## HfOs₄Pt (F4̄3m, #216)
DFT-HSE06 results
volume per atom: 15.8 Å3/atom

## ordered In₀.₂Ga₀.₆Al₀.₂N (R3m, #160), (0001)-plane biaxial strain: +1.6%
DFT-HSE06 results
unit-cell parameter a: 3.278 Å
unit-cell edge length c: 39.52 Å
density ρ: 5.704 g cm⁻³
mean nearest-neighbor separation: 1.948 Å
shortest bond length from Ga to its first coordination sphere: 1.923 Å
longest Ga–X distance (X = first-shell neighbor): 1.994 Å

## SrAl₅ (F4̄3m, #216), cell parameters taken from SrMg₅
DFT-HSE06 results
remark: doubtful
DOS within ~0.2 eV of E_F: 0.634 states/eV per atom

## ordered Mg₀.₁₂₅Zn₀.₈₇₅O (P3m1, #156), (0001)-plane biaxial strain: -1.5%
DFT-r2SCAN results
min. optical phonon freq. at Γ (imag. as negative): 88.39 cm^-1
ε_∞ (isotropic average): 4.049
isotropically averaged refractive index n(λ → ∞): 2.012

## Al2Se3 (Imm2)
DFT-PBEsol results
min. optical phonon freq. at Γ (imag. as negative): 50.54 cm^-1
κ_l,avg (300 K): 7.587 W/(m·K)
isotopically pure lattice thermal conductivity κ_pure at room temperature, averaged over x, y and z: 7.927 W/(m·K)

## Si₂CN₄ (Aea2, #41), (001)-plane biaxial strain: -0.5%
DFT-r2SCAN results
unit-cell parameter a: 5.441 Å
lattice constant b: 13.86 Å
unit-cell edge length c: 4.858 Å
density ρ: 2.253 g cm⁻³
mean nearest-neighbor separation: 1.487 Å
shortest bond length from Si to its first coordination sphere: 1.684 Å
measured: Si2CN4 (Aea2): a = 5.44, b = 13.58, c = 4.81 Å (powder, diffraction, on the paper's own axes)

## Hf2SeS3 (P-3m1)
PET-OMat-S+D3(BJ) (machine-learned potential) results
volume per atom: 22.3 Å3/atom

## Ta2NbC3 (Immm)
DFT-PBEsol results
DOS within ~0.2 eV of E_F: 0.313 states/eV per atom
arithmetic mean of the Voigt and Reuss shear moduli: 224.0 GPa
Young's modulus (Voigt–Reuss–Hill average): 549.9 GPa
ħω_p (directional average): 7.409 eV
ρ_0λ averaged over transport directions: 7.936 10⁻¹⁶ Ω m²
ν_H: 0.228

## HfTa₃N₄ (Pmmm, #47)
DFT (LDA) results
volume per atom: 10.5 Å3/atom

## RhCu (P4mm, #99)
DFT-r2SCAN results
phonon contribution to the basal-plane electrical resistivity at room temperature: 15.59 μΩ-cm
phonon-limited resistivity along the c axis at room temperature: 22.17 μΩ-cm
λ: 0.357
300 K electron mean free path: 5.269 nm

## MoTiSe₄ (P6̄m2, #187)
RPA@r2SCAN results
ΔH_f: -0.89 eV/atom

## 3C-SiC (F-43m), +0.5% biaxial strain in the (111) plane
DFT-r2SCAN results
volume per atom: 10.4 Å3/atom
measured: unstrained SiC (F-43m): volume = 10.35 Å³/atom (diffraction)

## ordered Ta₅Mo₀.₅W₀.₅ (C2/m, #12), (001)-plane biaxial strain: -0.75%
DFT-PBEsol results
remark: without LO-TO splitting
highest-frequency Γ mode without LO–TO splitting: 204 cm^-1

## Sn2GeSe3 (P3m1)
SOGGA11 results
remark: doubtful: differences from other cells or methods may come from unequal k-meshes, smearings or other settings
arithmetic mean of the Voigt and Reuss shear moduli: 33.42 GPa
Young's modulus (Voigt–Reuss–Hill average): 86.75 GPa
C11: 114.6 GPa
C12: 30.72 GPa
C13: 64.92 GPa
C33: 96.36 GPa

## Ga₂Se₅ (I4/m, #87)
DFT (LDA) results
ΔH_f: -0.38 eV/atom

## CaGeBr₄ (C2/m, #12), cell parameters taken from CaGeCl₄
vdW-DF2 results
calculated band gap: 2.48 eV

## Cd2SnGeP4 (I-4)
DFT-HSE06 results
volume per atom: 24.0 Å3/atom

## ZrVRu2 (P4/mmm)
SevenNet-0 (machine-learned potential) results
maximum zone-centre vibrational frequency of the computational cell: 212.5 cm^-1
VRu–ZrRu mixing energy (Pm3̄m endmembers as reference): 91.23 meV/atom

## SrCu₄As₂ (R3̄m, #166)
HSE12s results
volume per atom: 17.4 Å3/atom
measured: volume = 17.08 Å³/atom (diffraction)

## AgBi₃O₆ (P2/m, #10)
PBEsol+D3(BJ) results
volume per atom: 14.5 Å3/atom

## NaLuS2 (R-3m), +3% biaxial strain in the (0001) plane, other dimensions held
DFT-HSE06 results
calculated band gap: 3.52 eV

## Lu₂Sn (P6₃/mmc, #194)
SevenNet-0 (machine-learned potential) results
remark: without LO-TO splitting
highest-frequency Γ mode without LO–TO splitting: 109 cm^-1

## Pt5InSi (P4/mmm)
SCAN results
DOS within ~0.2 eV of E_F: 0.408 states/eV per atom

## MgHgS2 (R-3m)
DFT (LDA) results
m_e*: 0.38 m_0